LDA run on MnBi2S2Te2 (R3m, no. 160), free-standing 2D crystal, number of layers: 1 (remark: doubtful) finished: ionization potential = 4.4 eV
revTPSS run on Na2BiNbO6 (Fm-3m, no. 225) finished: energy of formation = -1.7 eV per atom
PBE+D3(BJ) run on ZnSnBr6 (R3, no. 146), free-standing 2D crystal, layer count 3 (remark: doubtful) finished: electron affinity = 5.2 eV
PBE run on InGaAl2N4(100) surface (I-4, no. 82), 6.9 Å thick layer finished: ionization potential = 4.8 eV
PBE run on LaCuOTe(100) surface (P4/nmm, no. 129), 4.2 Å thick layer finished: ionization potential = 3.6 eV
PBE0 run on ordered Mg0.5Hg0.5I2 (P2_1/m, no. 11) finished: calculated band gap = 3.3 eV
PBE run on delafossite PdCoO2(10-10) surface (R-3m, no. 166), 6.6 Å thick layer finished: density of states within about 0.2 eV of the Fermi level = 0.660 states/eV per atom
PBE run on MoW2S6 (Cm, no. 8) finished: calculated smallest direct gap = 1.056 eV
PBEsol run on Co2Cu2Al(001) surface (I4/mmm, no. 139), 14.6 Å thick layer finished: density of states within about 0.2 eV of the Fermi level = 1.163 states/eV per atom, spin polarisation near the Fermi level = -68.93 %, largest spin moment on one atom = 0.864 μB
PW91 run on TeSe (P4/mmm), (110) surface, 11.5 Å film (remark: doubtful: it includes the strain energy of another functional's geometry) finished: surface energy = 0.1 J/m²
BLYP run on anatase HfO2(110) surface, 7.0 Å thick layer (remark: doubtful: it includes the strain energy of another functional's geometry) finished: surface energy = 1.7 J/m²
LDA run on wurtzite GaSb(11-20) surface (P6_3mc, no. 186), 6.5 Å thick layer finished: calculated band gap = 0.4 eV [experiment: GaSb (P63mc): band gap 0.84 eV (nanostructure, monochromated valence EELS onset)]